First-principles data

AlGaO3(10-11) surface [R-3, no. 148], 8.1 Å thick film | GGA-PBEsol | IP 7.27 eV
InGaAlSb3 [Imm2], (010) surface, 8.9 Å film | DFT-LDA | IP 4.70 eV
ZnHgS2(10-10) surface [P63mc, no. 186], 3.4 Å thick film | GGA-PBEsol | IP 5.47 eV
WSSe [R3m], sheet, 3 layers | vdW-DF-cx (remark: doubtful) | IP 3.75 eV
hexagonal-diamond Ge [P63/mmc], (11-20) surface, 8.1 Å film, hydrogen-capped | GGA-PBE | IP 4.67 eV
Zr2SnHfO8, two-dimensional (2D) nanosheet | r2SCAN meta-GGA | IP 8.34 eV
SiO2(100) surface [I41/amd, no. 141], 3.5 Å thick film | PBE+D3 | IP 8.04 eV [experiment: SiO2 (amorphous): ionisation energy = 9.4 eV]
ZnMgO2(11-20) surface [R-3m, no. 166], 4.5 Å thick film | PW91 | IP 3.98 eV
Ga3AsSb2(11-20) surface [P3m1, no. 156], 8.5 Å thick film | GGA-PBE | IP 4.54 eV
zinc-blende ZnS(110) surface, 13.3 Å thick film | HSE06@PBE | IP 6.86 eV [experiment: ionisation energy = 7.5 eV ((110) face, photoemission)]
HfTiO4, (100) film, about 12 Å thick (on the ordered crystal's own axes) | GGA-PBEsol | IP 7.24 eV
LuLaO3(001) surface [Pnma, no. 62], 5.8 Å thick film | GGA-PBEsol | IP 5.34 eV
BaHgO2 [R-3m], (11-20) surface, 8.4 Å film | GGA-PBE | IP 4.19 eV
beta-Si3N4(0001) surface [P63/m, no. 176], 7.3 Å thick film | HSE06 hybrid DFT | IP 6.62 eV
ZnCd2SSe2(010) surface [Cm, no. 8], 8.4 Å thick film | GGA-PBE | IP 5.82 eV
rock-salt SnSe(001) surface, 9.0 Å thick film | r2SCAN meta-GGA | IP 4.17 eV [experiment: SnSe (orthorhombic (GeS-type, Pnma)): ionisation energy = 4.92 eV ((100) face, XPS secondary cut-off)]